Comparing methods with experiment: volume

### Mn9Al2Si8O24(OH)8 (P-1)
| source | value | notes |
|---|---|---|
| expt. | 10.39 Å³/atom | diffraction |
| r²SCAN+U | 10.43 Å³/atom | calculated |
| r²SCAN+U+rVV10 | 10.3 Å³/atom | calculated |

### Ba2Ce(CO3)3F (P21/m)
| source | value | notes |
|---|---|---|
| expt. | 13.55 Å³/atom | diffraction |
| expt. | 13.60 Å³/atom | diffraction |
| r²SCAN+U | 13.53 Å³/atom | calculated |

### CsGdMnSe3 (Cmcm)
| source | value | notes |
|---|---|---|
| expt. | 30.98 Å³/atom | 153 K, diffraction |
| r²SCAN+rVV10 | 30.64 Å³/atom | calculated |
| PBE+U | 32.21 Å³/atom | calculated |

### K7PbBi2B15O30 (R32)
| source | value | notes |
|---|---|---|
| expt. | 13.91 Å³/atom | 296 K, diffraction |
| r²SCANh | 14.28 Å³/atom | calculated |
| r2SCAN | 14.35 Å³/atom | calculated |

### Cs3NdMo3O12 (Pnma)
| source | value | notes |
|---|---|---|
| expt. | 19.86 Å³/atom | diffraction |
| r2SCAN | 20.16 Å³/atom | calculated |

### C10H18Al2N2O12 (C2)
| source | value | notes |
|---|---|---|
| expt. | 8.45 Å³/atom | 210 K, diffraction |
| r²SCAN+rVV10 | 8.19 Å³/atom | calculated |

### Ag2Bi2S3Cl2 (P-1)
| source | value | notes |
|---|---|---|
| expt. | 23.71 Å³/atom | diffraction |
| r2SCAN | 24.37 Å³/atom | calculated |

### Sr4V2O4(Se2O5)(SeO3)4 (Fdd2)
| source | value | notes |
|---|---|---|
| expt. | 14.90 Å³/atom | 296 K, diffraction |
| r2SCAN | 15.04 Å³/atom | calculated |
| HSEsol | 14.68 Å³/atom | calculated |
| revPBE+D3 | 14.99 Å³/atom | calculated |
| PBE | 16.09 Å³/atom | calculated |
| PBE0 | 15.53 Å³/atom | calculated |
| LDA | 13.74 Å³/atom | calculated |
| PBEsol | 14.84 Å³/atom | calculated |
| r²SCAN+rVV10 | 14.48 Å³/atom | calculated |